r2SCANh predicts that SnGa2ZnN4 (Pc, No. 7) has a volume of 12.3 Å³ per atom.
r2SCAN+U+rVV10 predicts that VF4 (P2_1/c, No. 14) has a volume of 12.1 Å³ per atom. Experimentally, it has a volume of 12.83 Å³/atom (diffraction).
r2SCAN+U predicts that CsRb2CoO6 (Ibam, No. 72) has a volume of 19.8 Å³ per atom.
r2SCAN+rVV10 gives Pd2NiP4S2 (P2_1/c, No. 14) a volume of 17.0 Å³ per atom.
HSE06+D3 gives SF7B (R3, No. 146) a volume of 18.4 Å³ per atom. Experiment gives SF7B (Pnma) a volume of 13.77 Å³/atom (diffraction).
r2SCAN+U predicts that MoNbO4 (Pbcn, No. 60) has a volume of 11.6 Å³ per atom.
PBE0 gives W4Ta2Er4TlRbO24 (P-1, No. 2) a volume of 20.3 Å³ per atom.
r2SCAN predicts that MnLa2BaN5 (I4/mcm, No. 140) has a volume of 15.4 Å³ per atom.
r2SCAN predicts that BiAuKBr (P-3m1, No. 164) has a volume of 42.5 Å³ per atom.
r2SCAN predicts that BeNbZr2B5 (Amm2, No. 38) has a volume of 10.2 Å³ per atom.
r2SCAN+rVV10 gives Tc4K3O12 (P4/mmm, No. 123) a volume of 11.9 Å³ per atom.
r2SCAN gives AlCo4Fe5 (R3m, No. 160) a volume of 11.4 Å³ per atom.
r2SCAN predicts that Sr8Zr2Ta19Fe19Co2Sb21S8 (P3m1) has a volume of 19.4 Å³ per atom.
r2SCAN+U predicts that NpNa4O5 (I4/m, No. 87) has a volume of 12.9 Å³ per atom. Measurements on it find a volume of 13.10 Å³/atom (298 K, diffraction).
r2SCAN+rVV10 predicts that In6Cu3TlSiTe13 (P1, No. 1) has a volume of 32.9 Å³ per atom.
r2SCAN+rVV10 gives CsGeH3 (P21/m) a volume of 20.8 Å³ per atom.